Calculated properties

SnGe (P-6m2) was studied in PBEsol (remark: without LO-TO splitting), where its ω_max(Γ) equals 246 cm⁻¹.

PtAl7 (P-1) was studied in r²SCAN, where its theoretical band gap equals 0.00 eV.

Within r²SCAN, KHgF (P4/nmm) is found to have an electron band mass of 0.38 m_0.

Within LDA, NaLiSe (R-3m) is found to have a directionally averaged hole effective mass (harmonic mean) of 0.607 m_0.

AgAuS2 (C2/m) (-1% uniaxial strain along [100]) was studied in LDA (remark: without LO-TO splitting), where its ω_max(Γ) equals 319 cm⁻¹.

ScAuF4 (P4/mmm) was studied in DD-PBE0, where its theoretical band gap equals 3.97 eV.

Within r²SCAN, HfFeIrAl (F-43m) is found to have a formation energy from the elements of -0.71 eV per atom.

YZrF6 (Fm-3m) (+0.5% uniaxial strain along [110]) was studied in PBEsol, where its lowest zone-center optical phonon frequency (negative if imaginary) equals 58.68 cm⁻¹.

Within PBEsol, matlockite-type BaFI is found to have a lowest zone-center optical phonon frequency (negative if imaginary) of 65.50 cm⁻¹, an average high-frequency dielectric constant of 3.885, a directionally averaged lattice thermal conductivity κL at 300 K of 1.668 W/(m K), a phonon thermal conductivity perpendicular to the c-axis at 300 K of 1.943 W/(m K), a lattice thermal conductivity in the c direction at 300 K of 1.117 W/(m K) and an orientation-averaged phonon thermal conductivity at 300 K for isotopically pure material of 1.669 W/(m K).

Within r²SCAN, Sn2O3 (R-3) (+1.2% biaxial strain in the (0001) plane) is found to have a theoretical band gap of 2.67 eV.

In2BiSbS6 (Pmn21) (-0.75% biaxial strain in the (100) plane) was studied in r²SCAN, where its lowest zone-center optical phonon frequency (negative if imaginary) equals 24.03 cm⁻¹.

TaPt2SSe5 (P3m1) (at 1 GPa) was studied in rVV10, where its cell volume per atom equals 21.6 Å3/atom.

Within PBEsol+D3(BJ), CaLa2SnO6 (R3) is found to have a cell volume per atom of 14.1 Å3/atom.

SrPtGe3 (I4mm) (+1.2% uniaxial strain along [001]) was studied in HSE06 (remark: without LO-TO splitting), where its ω_max(Γ) equals 219 cm⁻¹.

Ta3W2N5 (P-6m2) was studied in LDA, where its D(E) averaged from about 0.2 eV below to about 0.2 eV above EF equals 0.366 states/eV per atom.

Bi2S2Se (R3m) was studied in rev-vdW-DF2 (remark: doubtful: two programs disagree under rev-vdW-DF2), where its electron band mass equals 0.18 m_0.

Within PET-MAD-S 1.6 (machine-learned potential), Cs3NaMoWO8 (P3m1) (+1% biaxial strain in the (0001) plane) is found to have a cell volume per atom of 20.9 Å3/atom.

Nb2WC2 (R3m) was studied in PET-OMat-S (machine-learned potential), where its cell volume per atom equals 12.7 Å3/atom.

Within r²SCAN, TiTaWMo (Pmmm) is found to have a lowest zone-center optical phonon frequency (negative if imaginary) of 124.4 cm⁻¹, a total EPC strength λ of 0.884 and an electronic mean free path ℓ at 300 K of 3.653 nm.

Within r2SCAN+D3(BJ), cubic CsCdCl3 is found to have a theoretical band gap of 2.42 eV. Experiment gives CsCdCl3 (P63/mmc) an optical gap of 4.75 eV (optical absorption).

InGa4P3As2 (R3m) (+0.5% uniaxial strain along [11-20]) was studied in r²SCAN, where its cell volume per atom equals 22.4 Å3/atom.

Within HSE06, K3NaSe4O10 (Pm) is found to have a theoretical band gap of 2.93 eV.

RbMgAsBr6 (P312) was studied in BEEF-vdW, where its cell volume per atom equals 36.5 Å3/atom.

Fe3Zn (Pm-3m) was studied in MS-B86bl, where its D(E) averaged from about 0.2 eV below to about 0.2 eV above EF equals 0.642 states/eV per atom, its average vF equals 3.178 10⁵ m/s, its degree of spin polarisation around EF equals -55.00 % and its largest on-site spin moment equals 2.584 μB.